DFT results

| formula | space group | system | experimental value | functional | remark | result |
|---|---|---|---|---|---|---|
| InPS4 | I-4, No. 82 | neutral hydrogen in an interstitial position, 30-atom host supercell, chemical potentials taken from the elemental phases | - | PBEsol | - | defect formation energy 1.4 eV |
| In2GaSb3 | P3m1 | neutral In-on-Ga antisite, 24-atom cell | - | optB88-vdW | - | density of states within about 0.4 eV of the Fermi level 0.043 states/eV per atom |
| magnesium zinc silicide Mg2ZnSi2 | P2/c, No. 13 | - | - | PET-OMAD-S (machine-learned potential) | - | volume 19 Å³/atom |
| SrTiO3 | P4/mmm | V substituting for Ti, under +1.5% of biaxial strain in the (001) plane, 16.7% V | - | HSEsol | - | computed gap between filled and empty levels 2.085 eV; net spin moment of the cell 1 μB; largest spin moment on one atom 0.752 μB |
| β-cesium chloride | - | neutral chlorine vacancy, 32-site supercell, μ_Cs at the Cs-rich limit | - | PBE | doubtful: it includes the strain energy of another functional's geometry | defect formation energy 0.4 eV |
| TiMnO3 | R3c | - | ordered moment = 3.9 μB (for Mn, at 2 K, by neutron diffraction) | PBEsol | - | largest spin moment on one atom 4.153 μB |
| gallium nitride | - | slab model of the (10-10) surface, approximately 8 Å thick, with B on the outermost Ga sites | - | PBE0@PBE | - | computed band gap 4.0 eV |
| cadmium tin antimonide CdSnSb2 | R3m, No. 160 | - | - | PBE | - | volume 36 Å³/atom |
| titanium vanadium oxide Ti3VO8 | C2/m, No. 12 | - | - | r2SCAN | - | net moment 0.1 μB/atom |
| CaAl2Si2 | P-3m1 | (11-20) surface, 4.1 Å film | - | PBEsol | - | computed smallest direct gap 0.879 eV |
| Ga4P2AsSb | Cm, No. 8 | (010) surface plane, 6.0 Å slab | - | PET-OMat-S (machine-learned potential) | - | surface energy 0.6 J/m2 |
| SnGeO4 | Cmmm, No. 65 | (100) surface plane, 12.9 Å slab | - | RPBE | doubtful: it includes the strain energy of another functional's geometry | surface energy 0.8 J/m2 |